Computed values

[PBEsol] cubic Mn-Rh-Ni-Ga compound MnRhNiGa [F-43m], (110) face, 8.3 Å film: total magnetic moment per atom = 1.1 μB per atom
[r2SCAN+rVV10] α-CrSr2O4 [I4/mmm], (001) face, 18.8 Å film: total magnetic moment per atom = 0.3 μB per atom
[PBEsol+SOC] tetragonal Hf-Ti-Nb-Mn compound HfTiNbMn3 [I4/mmm]: total magnetic moment per atom = 0.2 μB per atom
[PBEsol+SOC] orthorhombic zirconium titanium iron arsenide (ZrTi3Fe2As3) [Amm2]: total magnetic moment per atom = 0.3 μB per atom
[r2SCAN] TiVSn2S8 [P2/m], sheet, 2 layers: total magnetic moment per atom = 0.1 μB per atom
[r2SCAN] monoclinic Hf-Mn-Fe-Co compound Hf4Mn2Fe5Co [C2/m]: total magnetic moment per atom = 1.2 μB per atom
[PBEsol] tetragonal Mn-Au-Al-In compound Mn2Au10AlIn [I4/mmm]: total magnetic moment per atom = 0.6 μB per atom
[LAK] CrClBr2 [C2/m], sheet, 2 layers: total magnetic moment per atom = 0.8 μB per atom
[r2SCAN] cubic Cr-Ir compound CrIr3 [Pm-3m], (111) face, 8.7 Å film: total magnetic moment per atom = 0.5 μB per atom
[PBEsol+SOC] orthorhombic Nb-Mn-Ru compound Nb6Mn5Ru [Immm], (001) face, 6.5 Å film: total magnetic moment per atom = 0.4 μB per atom
[r2SCAN] TiCo3Al2 [Cmmm], (010) surface, 18.3 Å film: total magnetic moment per atom = 0.2 μB per atom
[HSE06] lithium iron lead oxide (LiFePb2O6), thin film exposing the (010) face, about 8 Å thick (on the ordered crystal's own axes) (remark: not the ground state): total magnetic moment per atom = 0.3 μB per atom
[r2SCAN] tetragonal Pd-Ni compound PdNi3 [P4/mmm]: total magnetic moment per atom = 0.6 μB per atom [experiment: Ni0.75Pd0.25 (alloy, Fm-3m): saturation moment per atom = 0.59 μB]
[r2SCAN+rVV10] MoGaO3 [C2/c], (010) surface, 9.1 Å film (remark: not the ground state; doubtful: the run may have ended in a false, metastable or unconverged electronic or spin state): total magnetic moment per atom = 0.3 μB per atom
[PBEsol] tetragonal cobalt gallium germanide (CoGaGe) [P4/nmm], (001) face, 10.9 Å film: total magnetic moment per atom = 0.2 μB per atom
[HSE03] trigonal manganese cobalt oxide (Mn2CoO6) [P-31m], 2D form, 2 layers (remark: doubtful): total magnetic moment per atom = 0.6 μB per atom
[r2SCAN+rVV10] gamma-manganese(IV) oxide [C2/m] (remark: not the ground state): total magnetic moment per atom = 1.0 μB per atom
[r2SCAN] tetragonal tungsten vanadium oxide (WVO4) [I4_1md], (110) face, 4.7 Å film: total magnetic moment per atom = 0.2 μB per atom
[r2SCAN] Nb4Mo3Cr [P4/mmm], (110) surface, 4.5 Å film: total magnetic moment per atom = 0.5 μB per atom
[PBEsol] tetragonal MnCs2F2Cl4 [I4/mmm], (100) face, 3.4 Å film: total magnetic moment per atom = 0.3 μB per atom
[vdW-DF2] orthorhombic Co-Cu-Al compound Co5CuAl6 [Cmmm], (010) face, 6.1 Å film: total magnetic moment per atom = 0.0 μB per atom
[HSE06] hexagonal americium trichloride (AmCl3) [P6_3/m], (0001) face, 8.2 Å film: total magnetic moment per atom = 1.5 μB per atom
[r2SCAN+rVV10] rhombohedral neptunyl difluoride (NpO2F2) [R-3m]: total magnetic moment per atom = 0.2 μB per atom
[r2SCAN] monoclinic tin manganese telluride (Sn2MnTe4) [C2/m]: total magnetic moment per atom = 0.5 μB per atom